When trigonal (H<sub>3</sub>O)Ge<sub>2</sub>HBr<sub>2</sub> (P3m1) is calculated with r2SCAN+rVV10, the net magnetic moment is 0.00 μB/atom.

We ran HSE06 on orthorhombic Bi<sub>2</sub>MoO<sub>6</sub> (Fmm2) and found that its volume is 14.4 Å³/atom. In the lab, Bi2MoO6 (Pca21) shows a volume of 13.64 Å³/atom (diffraction).

We ran r2SCAN+D4 on trigonal Bi<sub>3</sub>AsTe<sub>3</sub>Se<sub>3</sub> (P3m1) and found that its formation energy is -0.25 eV/atom.

When trigonal SrMg<sub>5</sub>Sb<sub>2</sub>As<sub>2</sub> (P-3m1) is calculated with r2SCAN, the calculated least direct gap is 1.77 eV.

We ran r2SCAN+rVV10 with independent particles and HSE06's gap, at 589 nm on trigonal Hg<sub>3</sub>SiS<sub>2</sub>F<sub>6</sub> (P-3m1) and found that its birefringence at 589 nm, if that lies below the direct gap is 0.178 and its refractive index at 589 nm, if that lies below the direct gap is 2.01.

We ran r2SCAN+rVV10 on hexagonal NaPt (P6<sub>3</sub>/mmc) and found that its net magnetic moment is 0.00 μB/atom.

We ran Boltzmann equation in PET-OMAD, on a structure that the potential relaxed and DFT didn't on monoclinic Sr<sub>2</sub>AgReO<sub>6</sub> (P2<sub>1</sub>/c) (temperature: 300) and found that its mean lattice thermal conductivity at 300 K by the Boltzmann equation in a learned potential is 1.54 W/(m K), its lattice thermal conductivity in its best direction at 300 K by the Boltzmann equation in a learned potential is 1.80 W/(m K), its lattice thermal conductivity in its worst direction at 300 K by the Boltzmann equation in a learned potential is 1.36 W/(m K), its ratio of the best direction's lattice thermal conductivity to the worst's at 300 K by the Boltzmann equation in a learned potential is 1.32, its mean lattice thermal conductivity with one isotope of each element at 300 K by the Boltzmann equation in a learned potential is 1.54 W/(m K) and its mean width of the phonons, as a share of their frequency, at 300 K by the Boltzmann equation in a learned potential is 4.9 %.

We ran r2SCAN on Li6MgF8 (Fm-3m) and found that its volume is 8.9 Å³/atom.

We ran r2SCAN on Heusler Co<sub>2</sub>MnSb (Fm-3m) and found that its largest atomic moment is 3.60 μB, its magnetisation is 1.31 T, its size of the spin polarisation at Fermi level is 100 % and its lead of parallel spins over the best other order is 210 meV per magnetic atom.

When Rb2CaSnO4 (P2/m) is calculated with r2SCAN, the formation energy is -2.07 eV/atom.

We ran r2SCAN on monoclinic Rh<sub>2</sub>S<sub>3</sub> (P2<sub>1</sub>/m) and found that its net magnetic moment is 0.00 μB/atom.

We ran r2SCAN on orthorhombic K<sub>2</sub>Li<sub>2</sub>ZrSe<sub>4</sub> (C222) and found that its net magnetic moment is 0.00 μB/atom.

When cubic Rh<sub>2</sub>CdSn (Fm-3m) is calculated with r2SCAN, the density is 11.12 g/cm³, the cohesive energy is 4.19 eV/atom and the states at Fermi level is 0.72 per eV per atom.

We ran PBEsol on half-Heusler MgPtSb and found that its density is 9.16 g/cm³ and its states at Fermi level is 0.42 per eV per atom.

When PtCuInSn (P3m1) is calculated with PBEsol, the phonon-limited resistivity at 300 K along the best direction is 8.02 μΩ cm, the ratio of the highest to the lowest resistivity by direction is 2.11, the phonon-limited resistivity at 77 K by Ziman's formula is 2.00 μΩ cm, the rise of the phonon-limited resistivity with temperature at 300 K is 0.345 % per K, the Drude lifetime of the electrons at 300 K is 9.5 fs and the plasma energy in PBEsol is 7.28 eV.

We ran r2SCAN on cubic NaIrP (P2<sub>1</sub>3) and found that its formation energy is -0.47 eV/atom.